Calculated properties

## MnFe3Ni (R3m)
PET-OMat-S (machine-learned potential) results
lowest optical phonon at the zone centre (negative if imaginary): 90.40 cm⁻¹

## GeO2 (Cc)
DFT-PBEsol results
volume: 16.2 Å³/atom
measured: GeO2 (P42/mnm): volume = 9.23 Å³/atom (diffraction)

## Pb5S3Te2(010) surface (R-3m), film 8.7 angstroms in thickness
HISS results
calculated band gap: 1.78 eV

## cubic CaZrF6(110) surface, film 12.0 angstroms in thickness
OFR2 results
electron affinity: 2.73 eV

## Y2ScZn (P4mm)
DFT-PBEsol results
volume: 24.6 Å³/atom

## SrBi2O4 (C2/m), H_O center (site 3 of 4), 1 out of 16
rVV10 results
substitution energy: 4.01 eV

## MgCu3O4 (Pm-3m)
r2SCAN-L results
formation energy: -1.19 eV/atom

## Cu5Al2(0001) surface (R-3m), film 14.3 angstroms in thickness
DFT (r2SCAN) results
surface energy: 1.63 J/m2

## olivine CoPO4, Mg_Co center, 1 out of 8
hybrid DFT (HSE06) results
remark: not the ground state
calculated widest gap near the Fermi level: 2.353 eV
calculated gap between filled and empty levels: 0.000 eV
net spin moment of the cell: 29 μB
largest spin moment on one atom: 3.183 μB

## CrRh8 (I4/mmm), neutral Cr-on-Rh antisite (next to 2 Cr and 10 Rh), 27-atom cell
hybrid DFT (HSE06) results
density of states within about 0.4 eV of the Fermi level: 0.688 states/eV per atom
spin polarisation near the Fermi level: -21.00 %
net spin moment of the cell: 0.903 μB
largest spin moment on one atom: 3.232 μB

## Ga3AlNAs3 (Pm), Al_Ga^0 center (site 3 of 3), 32-atom supercell
DFT (r2SCAN) results
remark: doubtful: the result may have an error that comes from the set-up or the analysis
mean outward shift of the defect site's first shell of neighbours: -0.041 Å

## Sc2Ru3Al(010) surface (Cmmm), film 19.7 angstroms in thickness
r2SCAN+SOC results
surface energy: 2.05 J/m2

## HfZrS2Te2, Sb substituting for Te in a sheet, 12.5% Sb
DFT-PBEsol results
work function: 5.16 eV

## InSbSe3 (Cmc2_1), nanosheet, N = 2 layers
HSE06+D3 results
mean distance to the nearest neighbour: 2.708 Å
height between the outermost atoms: 16.88 Å
mean spacing of the layers: 9.995 Å

## CoNi4Si10 (C2/m), Sb_Si center (site 1 of 5), 1 out of 30
mBEEF results
density of states within about 0.4 eV of the Fermi level: 0.236 states/eV per atom

## Ba3Sr4O7 (Immm), P_O center (site 4 of 4), 1 out of 14
AM05 results
remark: doubtful
calculated widest gap near the Fermi level: 1.357 eV